First-principles data

## hexagonal Cs2NaGaF6
r2SCAN meta-GGA results
optical permittivity ε_opt: 2.22
ionic dielectric constant ε_ion: 4.10
refractive index (RI): 1.49
Δn: 0.006
normal-incidence reflectance below the band gap: 0.039
αe: 11.6 Å³ per formula unit

## barium praseodymium ruthenium oxide (Ba2PrRuO6) in Fm-3m, no. 225
HSE06 hybrid DFT results
optical permittivity ε_opt: 5.01
refractive index (RI): 2.24
Δn: 0.000
normal-incidence reflectance below the band gap: 0.146
αe: 21.4 Å³ per formula unit

## CaMn3O5 in P21/m
HSE06 hybrid DFT results
optical permittivity ε_opt: 15.0
refractive index (RI): 3.87
Δn: 3.484
normal-incidence reflectance below the band gap: 0.347
αe: 19.5 Å³ per formula unit

## yttrium titanium oxide (YTiO3) in Cc, no. 9
r²SCAN+U and HSE06 results
optical permittivity ε_opt: 5.10
ionic dielectric constant ε_ion: 15.7
refractive index (RI): 2.26
Δn: 0.237
normal-incidence reflectance below the band gap: 0.149
αe: 8.79 Å³ per formula unit
lab value: YTiO3 (Pnma): electronic permittivity = 3.8 (along b, 25 K, far-infrared ellipsometry)

## Sr2SiTe2S2 in P21/m, no. 11
r²SCAN and r²SCAN+rVV10 results
optical permittivity ε_opt: 5.81
ionic dielectric constant ε_ion: 6.63
refractive index (RI): 2.41
Δn: 0.154
normal-incidence reflectance below the band gap: 0.171
αe: 29.1 Å³ per formula unit

## BaYCuTe2S in Cmcm
r²SCAN and r²SCAN+rVV10 results
optical permittivity ε_opt: 7.82
ionic dielectric constant ε_ion: 6.66
refractive index (RI): 2.80
Δn: 0.115
normal-incidence reflectance below the band gap: 0.224
αe: 27.4 Å³ per formula unit

## NbP2S6 in P1, no. 1
HSE06 hybrid DFT results
optical permittivity ε_opt: 6.74
refractive index (RI): 2.60
Δn: 0.577
normal-incidence reflectance below the band gap: 0.197
αe: 31.4 Å³ per formula unit

## barium strontium iridium oxide (Ba3SrIrO6) in R-3c, no. 167
HSE06 hybrid DFT results
optical permittivity ε_opt: 4.33
refractive index (RI): 2.08
Δn: 0.033
normal-incidence reflectance below the band gap: 0.123
αe: 23.2 Å³ per formula unit

## triclinic NdBO3
r2SCAN meta-GGA results
optical permittivity ε_opt: 3.45
ionic dielectric constant ε_ion: 8.44
refractive index (RI): 1.86
Δn: 0.130
normal-incidence reflectance below the band gap: 0.090
αe: 6.56 Å³ per formula unit
lab value: NdBO3 (Pnma): refractive index = 1.903 (at 589 nm, greatest principal value)

## Sr3Ga3Ge2SbO14 in P321, no. 150
HSE06 hybrid DFT results
optical permittivity ε_opt: 3.13
refractive index (RI): 1.77
Δn: 0.027
normal-incidence reflectance below the band gap: 0.077
αe: 30.9 Å³ per formula unit

## magnesium vanadium oxide (MgV4O8) in Pm, no. 6
r²SCAN+U and HSE06 results
optical permittivity ε_opt: 5.79
ionic dielectric constant ε_ion: 20.8
refractive index (RI): 2.41
Δn: 0.449
normal-incidence reflectance below the band gap: 0.170
αe: 20.2 Å³ per formula unit

## BaTaSbO6 in P-31c, no. 163
HSE06 hybrid DFT results
optical permittivity ε_opt: 3.37
refractive index (RI): 1.83
Δn: 0.197
normal-incidence reflectance below the band gap: 0.087
αe: 15.0 Å³ per formula unit